compound  symmetry  system  functional  theoretical energy gap [eV]  measured
Rb₂FeSe₂O₆  R3̄m  -  OFR2  0.68  -
Ir₃AlCu₂  P4mm  -  DFT-PBEsol  0.00  -
MgAg₄P₂  P4₂/mnm  -  DFT-HSE06  0.00  -
Ge3Si3N8  R3  on the lattice of Zr3Si3N8  AM05  0.40  -
KHgS  C2/m  -  HSE06@PBE  1.69  -
Rb₂CaSe₂O₈  R3̄m  cell parameters taken from Rb₂PbSe₂O₈  DFT-HSE06  5.85  -
WMo₂TaO₈  P2/m  under +1.12% shear between [100] and [001]  DFT-HSE06  0.00  -
In₃Ga₃NP₄As  P1  (010)-plane biaxial strain: -1.5%  DFT-PBEsol  0.31  -
Al4GeO4  Cmc21  -  r2SCANh  3.60  -
Ru₆Ag₆CuNi₃  Fmm2  under +6.75% shear between [001] and [100]  HSEsol  0.00  -
Ba2TiSnS6  P4mm  -  HSE12s  0.60  -
SbOBr  P4/nmm  -  HSE06+D3  2.39  -
InGeS₃  P3̄1m  -  vdW-DF3-opt2  0.85  -
GeP  P3̄m1  cell parameters taken from SiP  rev-vdW-DF2  0.00  unstrained GeP (C2/m): band gap = 0.9 eV
TaRuCoGa  F-43m  +1% biaxial strain in the (111) plane  DFT-r2SCAN  0.00  -
Sc₅Ag₄In  P4/mmm  (001)-plane biaxial strain: +2.25%  DFT (LDA)  0.00  -
In5As2Sb3  R-3m  -  DFT-HSE06  0.00  InAs0.4Sb0.6 (alloy, F-43m): optical gap = 0.1 eV (298 K, approximate composition of gap minimum; may be raised by Moss-Burstein shift, optical absorption)
CB4Cl6O  R3m  at 2 GPa  r2SCAN+D3(BJ)  4.39  -
ilmenite CdSnO₃  R3̄  -  QSGW  3.72  band gap = 3.07 eV (ilmenite)
PbSrTi₂O₆  P4/mmm  cell parameters taken from BaSrTi₂O₆  PBE0  3.96  Pb0.5Sr0.5TiO3 (alloy): optical gap = 3.55 eV (film)
Ba5Bi2OSe  P4/mmm  -  M06-SX  0.94  -
TaCu₃  P6₃/mmc  -  DFT-r2SCAN  0.00  -
ordered MoSe₀.₂₅Te₁.₇₅  P3m1  (0001)-plane biaxial strain: -3.6%  r2SCAN+rVV10  0.60  -
C₁₀H₂₄P₂O₄  C2/m  uniaxial [001] strain of +1%  RS-DDH  6.82  -